DFT results

* orthorhombic indium monosulfide (Pnnm, #58), started as Pnnm: PBEsol mean atomic volume 22.9 Å3/atom; vs expt.: volume 23.29 Å³/atom (diffraction)
* rhombohedral Cd₂SnGeO₆ (R3, #146), -1% biaxial strain in the (0001) plane: PET-MAD-S 1.6 (machine-learned potential) mean atomic volume 11.2 Å3/atom
* HfZrTiSe6, sheet, -1.2% biaxial strain in its plane: PBEsol workfunction 5.34 eV
* BiMnO2S (P4mm), on the lattice of BiCoO2S: PBE magnetic moment 0.80 μ_B/atom
* L12 Pt₃Fe (Pm3̄m, #221): revPBE (remark: not the ground state) DOS near EF (about ±0.2 eV) 0.989 states/eV per atom, average Fermi velocity 3.216 10⁵ m/s, spin polarization near EF -31.11 %, max. atomic spin moment ms 3.325 Bohr magnetons; vs expt.: ordered moment 3.3 μB (for Fe, neutron diffraction)
* tetragonal Pb₂SnTiO₆ (I4mm, #107): PBE density 7.533 g/cm³, ⟨dNN⟩ 2.036 Å, a-axis length 5.482 Å, c-axis length 9.931 Å, average distance from the Sn site to its 5 nearest neighbors 2.050 Å
* Sc2Ge2S5 (P-3m1): HSE06 calculated bandgap energy 1.36 eV
* ZnSn (I-4m2): optB88-vdW DOS near EF (about ±0.2 eV) 0.537 states/eV per atom, average Fermi velocity 11.57 10⁵ m/s
* 3C-silicon carbide (F4̄3m, #216), at 2 GPa: PBE average high-frequency dielectric constant 6.977, static refractive index n(0) averaged over directions 2.642, birefringence Δn (ne − no) 0.000; vs expt.: SiC (3C, F-43m) at ambient pressure: electronic permittivity 6.38 (infrared transmission); SiC (moissanite, P63mc) at ambient pressure: size of the birefringence 0.043 (synthetic); SiC (β, F-43m) at ambient pressure: refractive index 2.647 (at 589 nm)
* rhombohedral Hf₄VN₅ (R3̄m, #166): PBEsol mean atomic volume 10.8 Å3/atom
* tetragonal ScTaPd₆ (P4/mmm, #123), +4.5% uniaxial strain along [001]: PBEsol strain energy Es 18.65 meV atom⁻¹, uniaxial stress (tension positive) 9.094 GPa
* trigonal WMoS₂Se₂ (P3m1, #156), +1% biaxial strain in the (0001) plane, other dimensions held: PBE+D3(BJ) ⟨dNN⟩ 2.454 Å, shortest S nearest-neighbour distance 2.412 Å, distance from sulfur to the furthest atom in its first coordination sphere 2.419 Å
* rhombohedral In₂PBr (R3m, #160): PBE+D3(BJ) density 4.394 g/cm³, ⟨dNN⟩ 2.713 Å, a-axis length 4.204 Å, c-axis length 25.22 Å, first-shell ⟨d⟩ at the In site 2.763 Å
* tetragonal NaAgSc₂Te₂Se₂ (P4/mmm, #123), +5.4% shear strain between [110] and [001]: r2SCAN DOS near EF (about ±0.2 eV) 0.223 states/eV per atom, strain energy Es 5.116 meV atom⁻¹, τ_shear 1.266 GPa
* trigonal AgCuSn₂ (P3m1, #156): PBEsol DOS near EF (about ±0.2 eV) 0.438 states/eV per atom, polarization-averaged intraband plasma energy 8.442 eV, ωp (basal plane) 8.421 eV, unscreened plasma frequency along c 8.485 eV
* orthorhombic Ba₂ScNbO₆ (Pmm2, #25): HSE06 calculated bandgap energy 2.48 eV
* cubic strontium gallium tantalate (Fm3̄m, #225), +3% biaxial strain in the (110) plane: PBE calculated Eg^dir 3.776 eV
* Zn4S2SeTe (P3m1), P3m1 order with 30% unlike pairs: PET-MAD-S 1.6+D3(BJ) (machine-learned potential) mean atomic volume 22.1 Å3/atom
* orthorhombic W₅Ge₃Si₇ (Fmm2, #42), +2.25% biaxial strain in the (001) plane: PBE distance from germanium to the furthest atom in its first coordination sphere 2.765 Å, strain perpendicular to the (001) plane -0.801 %
* K2Zn6O7 (P42/mnm), +1.5% biaxial strain in the (100) plane, other dimensions held: PBEsol (remark: doubtful) harmonic mean of the directional hole effective masses 1.083 mₑ
* monoclinic SbBN₂ (C2/m, #12), -2.4% biaxial strain in the (100) plane: B3LYP calculated Eg^dir 1.742 eV
* Ba3Cd3SiGe2 (R32): SevenNet-0 (machine-learned potential) mean atomic volume 31.4 Å3/atom
* tetragonal Mo₃Al₅ (P4/mmm, #123), +1.5% shear strain between [110] and [001]: LDA DOS near EF (about ±0.2 eV) 0.661 states/eV per atom, strain energy Es 0.885 meV atom⁻¹, τ_shear 1.302 GPa
* rhombohedral PbCdSe₂ (R3̄m, #166): revPBE elastic constant C13 35.04 GPa, elastic constant C33 73.10 GPa, elastic constant C44 23.65 GPa, Voigt-Reuss-Hill Poisson ratio ν_VRH 0.308, polycrystalline longitudinal sound velocity 3.285 km/s, polycrystalline shear wave velocity 1.729 km/s